Q: What does r2SCAN meta-GGA give for AuV₂ [C2/m, monoclinic]?
A: The cell volume per atom is 14.6 Å^3/atom.

Q: What does DFT (PBEsol) give for La₂Mg₂NSb₂ [I4/mmm, tetragonal]?
A: The cell volume per atom is 23.4 Å^3/atom.

Q: What does r2SCAN meta-GGA give for Al₃CoNiRu [P4mm, tetragonal] (-1% (110) biaxial strain)?
A: The cell length a is 2.922 Å, the cell parameter along the c axis is 8.425 Å, the density ρ is 6.920 g/cc, the mean nearest-neighbor separation is 2.472 Å, the smallest first-neighbour distance of nickel is 2.464 Å and the longest Ni–X distance (X = first-shell neighbor) is 2.922 Å.

Q: What does DFT (PBEsol) give for Cl₂Cs₂HfI₄ [C2/m, monoclinic]?
A: The average high-frequency dielectric constant is 3.983 and the zero-frequency electronic refractive index (directional average) is 1.996.

Task: estimate the DFT (PBEsol) result for AlTi₂ [P-62m, hexagonal].
Answer: formation energy from the elements -0.25 eV per atom

Task: estimate the r2SCAN meta-GGA result for Ge3Si2 [R-3m] (+1.5% biaxial strain in the (0001) plane).
Answer: strain-induced change in total energy 5.946 meV per atom and average in-plane stress (tensile positive) 2.854 GPa

Q: What does DFT-LDA give for LiGaSe2 [I-42d]?
A: The K_0 is 43 GPa.

Q: What does DFT (PBEsol) give for NbTaCN [P31m]?
A: The bulk resistivity at room temperature is 53.9 micro-ohm cm.

Q: What does HSE06 hybrid DFT give for BrF₂Na [P6₃/mmc, hexagonal]?
A: The calculated min. direct gap is 3.288 eV.

Q: What does optPBE-vdW give for CaNiIn2 [Cmcm]?
A: The cell volume per atom is 22.0 Å^3/atom.

Q: What does HSE12+SOC give for HfN₄NbTi₂ [Pmm2, orthorhombic]?
A: The calculated bandgap is 0.00 eV.

Task: estimate the rVV10 result for B19 TiAu [Pmma] (+0.5% biaxial strain in the (001) plane).
Answer: cell volume per atom 17.6 Å^3/atom
When unstrained TiAu (Pm-3m) is measured, the volume is 17.23 Å³/atom (diffraction).

Q: What does DD-PBE0 give for CaS [P63/mmc]?
A: The calculated min. direct gap is 4.302 eV.
Experimentally, CaS (NaCl type, Fm-3m) has a smallest direct gap of 5.34 eV (single crystal, 2 K, direct gap at X point).

Q: What does HSE06 hybrid DFT give for Cd₂O₆SbY [R3, rhombohedral]?
A: The calculated min. direct gap is 3.502 eV.

Q: What does DFT (PBEsol) give for CaLi₂Rb₂Se₄Zn [C222, orthorhombic] (remark: without LO-TO splitting)?
A: The highest Γ-point phonon frequency is 400 1/cm.

Task: estimate the DFT (PBEsol) result for Ga₂HfPt [Cmcm, orthorhombic].
Answer: formation energy from the elements -0.74 eV per atom